Simulation summary

Crystal; Symmetry; Theory; Average volume per atom [Å³/atom]; experiment
ScZr4N4; No. 87; r2SCAN meta-GGA; 13.4; -
Y2Ir2Si; C2/m; r2SCAN meta-GGA; 19.8; -
Sc2RuCu; P4/mmm; r2SCAN meta-GGA; 16.7; -
V4CrOs; No. 65; r2SCAN meta-GGA; 12.9; -
In3Te2; No. 164; r2SCAN+rVV10; 31.6; -
Y3Se4; Cmmm; r2SCAN meta-GGA; 27.0; -
LiScS2; R-3m; r2SCAN meta-GGA; 17.9; -
cubic Ag2O; No. 224; r2SCAN meta-GGA; 17.9; volume 17.98 Å³/atom (diffraction)
In2CS; No. 122; r2SCAN meta-GGA; 20.7; -
Y2Ge; Cmcm; DFT (PBEsol); 25.4; -
TlPr3O6; Ia-3; r2SCAN meta-GGA; 17.2; -
Cu2ZnSnTe3Se; No. 1; HSE06 hybrid DFT; 27.6; -
MnZnSb; No. 11; r2SCAN meta-GGA; 19.0; -
NiV2O6; P21/c; r2SCAN+U; 10.2; NiV2O6 (P-1): volume 10.88 Å³/atom (diffraction)
GeO2; No. 217; r2SCAN meta-GGA; 20.0; GeO2 (P42/mnm): volume 9.26 Å³/atom (diffraction)
CsRh2As2; No. 139; r2SCAN+rVV10; 23.4; -